formula, symmetry, case, method, result, measured
Cr7IrTa8O32, P1, -, r²SCAN+U, volumetric mass density 7.95 g/cc; energy above the convex hull of competing phases 12 meV per atom, -
delafossite CuGaO2, R-3m, -, r²SCAN+rVV10, magnetization M 0.00 Bohr magnetons per atom, -
AlSi2S, P-3m1, -, HSE06, average volume per atom 22.4 Å³ per atom, -
Zr(TeO3)2, P21, -, r2SCAN, average volume per atom 16.4 Å³ per atom, -
Mn2Sc3AlO8, P4332, -, r²SCANh, E_f -3.25 eV per atom, -
HfRuIrIn, P4_2/mmc, (113) face, r2SCAN, E_surf 2.29 J/m2, -
Ca5ZnFe6Te6O36, P3, -, r²SCAN+U, E_f -1.72 eV per atom, -
Chevrel-phase PrMo6S8, -, (11-20) face, r2SCAN, ΔE_ads of undissociated CH4 at the r²SCAN level -0.25 eV, -
Ti3O4, P-1, -, r²SCAN+U, E_f -2.93 eV per atom, -
BaAl2Si2O8, C2/c, -, PBEsol, shear modulus G 35 GPa; E-modulus 92 GPa, "Young's modulus 100 GPa (celsian, ceramic, 298 K, flexural modulus, flexure)"
Lu15ScTi7GeO40, P1, -, r²SCANh, average volume per atom 13.8 Å³ per atom, -
Sc5SbSe5, C2/m, -, r2SCAN, E_f -1.76 eV per atom, -
Rh4Pd4Zn6Te, I4mm, -, r2SCAN, magnetization M 0.00 Bohr magnetons per atom, -
LiGd2SiB3O10, P2_1, -, a calculation of Ce³⁺'s light (r²SCAN+U ΔSCF and a learned potential's force constants), width per band of the emission doublet of trivalent cerium at 300 K 206 meV, -
TlAsTeO6, P-31c, -, r2SCAN, bulk modulus K 69 GPa, -
wurtzite MnO, P63mc, -, r²SCAN+U, OH adsorption free energy 0.44 eV, -
MgSc3Rh4Te4, P-43m, -, r²SCAN+rVV10, volumetric mass density 7.36 g/cc; energy above the convex hull of competing phases 28 meV per atom; cohesive energy Ec 5.03 eV per atom; density of states at the Fermi level 0.25 per eV per atom, -
MoRuBi4, P2_12_12, -, r²SCAN+rVV10, maximum on-site magnetic moment 1.50 μ_B; magnetic polarization J 0.00 T; modulus of the electron spin polarization P(EF) 0.00 %; energetic preference for ferromagnetism over the lowest-lying alternative ordering -26.6 meV per magnetic atom, -
Cs3K3Ba4Ta2O12, F222, -, G0W0@r²SCAN, computed G₀W₀ gap 4.15 eV, -
WAl4, Cm, (021) face, r2SCAN, E_surf 1.55 J/m2, -
Cu9O2, P-4m2, -, r2SCAN, average volume per atom 12.2 Å³ per atom, -
HfTi2C2Sb2, R-3m, -, r2SCAN, E_f -0.78 eV per atom, -
KTa14Nb4Se4, P4/mmm, -, r2SCAN, volumetric mass density 11.80 g/cc; energy above the convex hull of competing phases 8 meV per atom; cohesive energy Ec 6.81 eV per atom; density of states at the Fermi level 0.67 per eV per atom, -
SrNiGa3, I4mm, -, r2SCAN, volumetric mass density 6.17 g/cc; energy above the convex hull of competing phases 69 meV per atom; cohesive energy Ec 3.45 eV per atom; density of states at the Fermi level 0.48 per eV per atom, -